Computed values

When orthorhombic In₃GaP₄ (indium gallium phosphide) (Pmmm) is calculated with PBEsol, the mean atomic volume is 19.9 Å³ per atom.

When cubic Ti-Ir-Al compound TiIr₄Al (F4̄3m) is calculated with MACE-MPA-0 (machine-learned potential), the bulk elastic modulus is 233 GPa.

When an ultrathin sheet of GaSbBr₆ (+3% in-plane biaxial strain) is calculated with AM05, the electron affinity χ is 4.28 eV.

We ran PET-OMat-S+D3(BJ) (machine-learned potential) on tetragonal lead(II) oxide ((001) in-plane biaxial strain of -1.5%, no out-of-plane cell relaxation) and found that its energy relative to the unstrained structure is 3.805 meV atom⁻¹ and its mean biaxial stress (tension positive) is -2.113 GPa.

When tetragonal Sr₂Mn₂ZnSb₃ (strontium manganese zinc antimonide) (I4mm) is calculated with PBEsol, the net magnetization is 0.77 μB per atom.

We ran PET-MAD-S 1.6+D3(BJ) (machine-learned potential) on 2H-copper indium oxide (under biaxial strain of -1.6% in the (112̄0) plane) and found that its energy relative to the unstrained structure is 5.938 meV atom⁻¹ and its mean biaxial stress (tension positive) is -4.459 GPa.

We ran rev-vdW-DF2 on monoclinic CrFeCl₄ (chromium iron chloride) (Cm) (under biaxial strain of -2.4% in the (001) plane) and found that its mean atomic volume is 20.4 Å³ per atom.

When NaCl-type zinc telluride is calculated with PET-OMAD-S (machine-learned potential), the bulk elastic modulus is 57 GPa. When ZnTe (F-43m) is measured, the bulk modulus is 51 GPa.